First-principles data

| Compound | Space group | Case | Functional | Result | experimental value |
|---|---|---|---|---|---|
| AlB2-type CrB2(11-20) | - | 5.9 Å film | LDA | theoretical energy band gap 0.0 eV | bulk CrB2 (P6/mmm): band gap = 0 eV (a metal, no gap) |
| Ga6Al2TeSe7 | P3m1 | - | PBE+D3(BJ) | lattice parameter along the a axis 3.807 Å; lattice parameter c 32.17 Å | - |